ordered Ge₀.₇Si₀.₃ (R3m, no. 160) by PBEsol -> unit-cell edge length a 3.965 Å, c lattice constant 48.56 Å, theoretical density 4.466 g/cm3, average nearest-neighbor distance 2.417 Å, d_min(Si–first shell) 2.402 Å, longest Si–X distance (X = first-shell neighbor) 2.419 Å
Ge₂HfSnO₆ (I4mm, no. 107), pressurized to 6 GPa by PW91+U -> theoretical bandgap energy 1.7 eV
InTe (indium monotelluride) (P6₃/mmc, no. 194) by LDA -> mean atomic volume 34 Å³ per atom [experiment: InTe (Fm-3m): volume 29.22 Å³/atom (diffraction)]
Si₂CGe (P3m1, no. 156), uniaxially strained by -1.2% along [0001] by r²SCAN -> electronic density of states near the Fermi level (within about 0.2 eV) 0.176 states/eV per atom, ⟨v_F⟩ 4.475 10⁵ m/s, E_strain 2.128 meV/atom, uniaxial stress σ (positive in tension) -3.770 GPa
ordered Cd₀.₂₅Zn₀.₇₅S (P3m1, no. 156), uniaxial [11̄00] strain of +2.4%, laterally clamped by PBEsol -> theoretical direct band gap 1.438 eV [experiment: Cd0.25Zn0.75S (alloy, P63mc): band gap 3.2 eV (film, optical absorption)]
ordered Nb₀.₅Ta₀.₅Si (Pmm2, no. 25) by PBEsol -> theoretical density 8.763 g/cm3, average nearest-neighbor distance 2.646 Å, unit-cell edge length a 3.234 Å, lattice constant b 3.983 Å, c lattice constant 4.855 Å, mean Nb-site bond distance (CN = 12) 2.838 Å
Li2FeCuO4 (I-4m2), -1.5% uniaxial strain along [001] by PBE+U -> electronic density of states near the Fermi level (within about 0.2 eV) 0.179 states/eV per atom, near-E_F spin polarization 56.98 %, maximum site-projected spin moment 3.866 μ_B
ordered HfS₀.₅Se₁.₅ (P3̄m1, no. 164), P3̄m1 ordered phase, 25% dissimilar pairs by HSE06@PBE -> theoretical bandgap energy 1.0 eV [experiment: HfS0.5Se1.5 (alloy, P-3m1): band gap 1.35 eV (300 K, optical absorption edge)]
ordered Hf₀.₅Zr₀.₅SiO₄ (Amm2, no. 38) by SCAN (remark: doubtful: it includes the strain energy of another functional's geometry) -> ΔH_f -2.9 eV/atom
zincblende titanium monocarbide (F4̄3m, no. 216) by GFN1-xTB (tight binding) -> mean atomic volume 12 Å³ per atom [experiment: TiC (Fm-3m): volume 10.13 Å³/atom (diffraction)]
ordered Hg₀.₅Cd₀.₅Se (P3m1, no. 156) by r²SCAN -> lowest zone-center optical phonon frequency (negative if imaginary) 25.11 cm-1
MgSnN₂ (magnesium tin nitride) (I4̄2d, no. 122) by GW (G₀W₀@PBE) -> theoretical bandgap energy 1.9 eV [experiment: MgSnN2 (alloy, Fm-3m): band gap 2.3 eV]
HfTiVN3 (I4mm), -0.5% biaxial strain in the (001) plane by MACE-MPA-0 (machine-learned potential) -> mean atomic volume 10 Å³ per atom
Sn4SiGe3N8 (P1) by PBE -> mean atomic volume 17 Å³ per atom
beta-H₂CdO₂, (0001)-plane biaxial strain: -0.5% by HSE06@PBE -> theoretical bandgap energy 3.3 eV [experiment: H2CdO2 (P-3m1): band gap 4.45 eV (nanostructure, 40 nm, optical absorption)]
CsFeSe2 (Immm), no spin by PBE -> unit-cell edge length a 5.393 Å, lattice constant b 7.267 Å, c lattice constant 12.76 Å, theoretical density 4.603 g/cm3, average nearest-neighbor distance 2.602 Å